DFT results

In experiments on unstrained HgSe (F-43m), the band gap is 0.0 eV (zero-gap material).
Task: estimate the PBEsol result for zinc-blende HgSe [F-43m] (+2.4% biaxial strain in the (001) plane, other dimensions held).
Answer: calculated band gap Eg 0.0 eV

Task: estimate the TASK result for Ca₂TiSnO₆ [I4/m] (at the lattice parameters of Sr₂TiSnO₆).
Answer: calculated band gap Eg 3.7 eV

Task: estimate the PBE result for SnC3 [P-4m2] (+0.8% uniaxial strain along [001]).
Answer: calculated band gap Eg 0.1 eV

Task: estimate the PBEsol result for BaPbF₆ [R-3m].
Answer: calculated band gap Eg 3.0 eV

Q: What does PW91 give for an isolated sheet of SbGaSe₂Te (ε_biax = +0.5% in plane)?
A: The calculated band gap Eg is 0.2 eV.

Q: What does HSE06 give for TiSi3C4 [P-4m2]?
A: The calculated band gap Eg is 1.9 eV.

Q: What does r²SCAN0 give for LaGaSc₂O₆ [R3] (-3.6% (10-10) biaxial strain)?
A: The calculated band gap Eg is 7.1 eV.

Task: estimate the HSE06 result for BiAlO₃ [R3c] (at the lattice parameters of BiFeO₃).
Answer: calculated band gap Eg 4.2 eV

Task: estimate the BLYP result for W₆IrPt [P4/mmm].
Answer: calculated band gap Eg 0.0 eV

Task: estimate the PBE result for InOF [Fddd].
Answer: calculated band gap Eg 1.6 eV

Task: estimate the HSE06 result for HfTi₃O₈ [C2/m].
Answer: calculated band gap Eg 3.4 eV

Task: estimate the PBE result for In₆AlGaS₈ [Amm2] (+2.4% (010) biaxial strain).
Answer: calculated band gap Eg 1.0 eV

Task: estimate the HSE06 result for ScTaO₄ [P2/c] (at the lattice parameters of DyTaO₄).
Answer: calculated band gap Eg 5.3 eV

As measured, Hf3N4 (I-43d) has a band gap of 2.05 eV (soft X-ray absorption and emission spectroscopy).
Task: estimate the HSE06@PBE result for Hf₃N₄ [Fd-3m].
Answer: calculated band gap Eg 2.0 eV

Q: What does rev-vdW-DF2 give for TaWMoP₃ [R3]?
A: The calculated band gap Eg is 0.0 eV.

Task: estimate the HSE06@PBE result for In4S5Se [C2] (+1% uniaxial strain along [100], other dimensions held) (remark: doubtful: the step to a band edge, which was taken from another method's bands, may not hold here).
Answer: calculated band gap Eg 1.2 eV

Task: estimate the WC result for Pb3Zr2HfO9 [Pm] (on the lattice of Pb3Zr2TiO9).
Answer: calculated band gap Eg 2.2 eV

Task: estimate the HSE06@PBE result for spinel MgGa₂O₄ (+1% (001) biaxial strain).
Answer: calculated band gap Eg 4.6 eV

In the lab, AlSb (F-43m) shows a band gap of 1.6 eV (sphalerite, 298 K).
Q: What does LDA give for AlSb [F-43m]?
A: The calculated band gap Eg is 1.1 eV.

Task: estimate the PBE0@PBE result for Li12Au4SO11 [Amm2] (-0.75% uniaxial strain along [010]).
Answer: calculated band gap Eg 3.6 eV

Q: What does PBE give for WNb [Pm-3m]?
A: The calculated band gap Eg is 0.0 eV.

Q: What does HSE06 give for zinc-blende MgS?
A: The calculated band gap Eg is 4.5 eV.

Task: estimate the mBJ result for Sn₂Ge₂SSe₃ [Pm] (+2.4% uniaxial strain parallel to [100]) (remark: doubtful: the k-points may have missed a band edge, or a crossing of bands).
Answer: calculated band gap Eg 1.0 eV

Q: What does PBE give for Ti2MoGeSi5 [Cm] (on the lattice of MoW2GeSi5)?
A: The calculated band gap Eg is 0.0 eV.

Task: estimate the HSE06 result for an isolated sheet of YCl₃.
Answer: calculated band gap Eg 6.5 eV

Task: estimate the mBJ result for Ga₂SeS [P6₃mc] (-2% uniaxial strain parallel to [1-100]).
Answer: calculated band gap Eg 1.9 eV

Measurements on BiCuSeO (P4/nmm) at ambient pressure find a band gap of 0.82 eV (powder, infrared diffuse reflectance).
Task: estimate the B3LYP result for BiCuSeO [P4/nmm] (at 16 GPa).
Answer: calculated band gap Eg 2.0 eV

Task: estimate the HSE06@PBE result for GaAl₂B₃N₆ [Amm2] (at 3 GPa).
Answer: calculated band gap Eg 3.3 eV

Q: What does B3LYP give for Sn3S4Se2 [P-3m1] (-0.75% biaxial strain in the (0001) plane)?
A: The calculated band gap Eg is 1.8 eV.

Task: estimate the PBE result for Fe₃SSe₂ [P-6m2] (-2.4% uniaxial deformation along [1-100], cell otherwise fixed).
Answer: calculated band gap Eg 0.0 eV

Q: What does PBE give for TiCoCu₂ [P4mm] (at 1.5 GPa)?
A: The calculated band gap Eg is 0.0 eV.

Task: estimate the PBE result for FePtNi2 [P-6m2].
Answer: calculated band gap Eg 0.0 eV